First-principles data

rVV10 run on C3S8 (space group P-1), at 3 GPa finished: mean atomic volume = 18.1 Å³/atom [measured: C3S8 (P-1) at ambient pressure: volume 20.98 Å³/atom (diffraction)]
DFT (PBEsol) run on CoIr₂Al₂ (space group I4/mmm, no. 139) finished: mean atomic volume = 13.9 Å³/atom
DFT (PBEsol) run on FeIn₂ (space group Fddd, no. 70) (remark: not the ground state) finished: mean atomic volume = 18.1 Å³/atom
HSE06+D3 run on bcc argon, under 6 GPa pressure finished: mean atomic volume = 25.4 Å³/atom
DFT (r2SCAN) run on CaZrSeO₆ (space group P312, no. 149), -0.8% (112̄0) biaxial strain finished: mean atomic volume = 12.8 Å³/atom
PET-OMAD-S (machine-learned potential) run on lead hafnate (space group P4mm, no. 99) finished: mean atomic volume = 14.0 Å³/atom [measured: PbHfO3 (Pbam): volume 13.97 Å³/atom (diffraction)]
DFT (r2SCAN) run on Pd₄Ag₅ (space group C2/m, no. 12), +1.5% (001) biaxial strain finished: mean atomic volume = 16.4 Å³/atom
rev-vdW-DF2 run on bcc sulphur hexafluoride, under 4 GPa pressure finished: mean atomic volume = 11.8 Å³/atom [measured: SF6 (C2/m) at ambient pressure: volume 12.64 Å³/atom (diffraction)]
rev-vdW-DF2 run on Sc₂H₂FBr₃ (space group P3m1, no. 156) finished: mean atomic volume = 16.9 Å³/atom
r2SCAN+rVV10 run on R-13 (space group Cmc2₁, no. 36), under 1.5 GPa pressure finished: mean atomic volume = 13.7 Å³/atom
rev-vdW-DF2 run on Tl2SnF2Cl4 (space group C2/m), -2% biaxial strain in the (001) plane finished: mean atomic volume = 24.4 Å³/atom
PET-OMat-S (machine-learned potential) run on Bi₃RuMn₂O₉ (space group C2/m, no. 12) finished: mean atomic volume = 13.1 Å³/atom
hybrid DFT (HSE06) run on LiCa₂AgCl₆ (space group R3, no. 146) finished: mean atomic volume = 25.0 Å³/atom
HISS run on Ti₂CoAl₅ (space group C2/m, no. 12) finished: mean atomic volume = 14.8 Å³/atom
PET-OMat-S (machine-learned potential) run on MnCo₃Al₂ (space group P3̄m1, no. 164), under uniaxial strain of +1.5% in the [0001] direction finished: mean atomic volume = 11.7 Å³/atom
DFT (PBEsol) run on Li₄AlGa₃O₈ (space group P1, no. 1) finished: mean atomic volume = 10.6 Å³/atom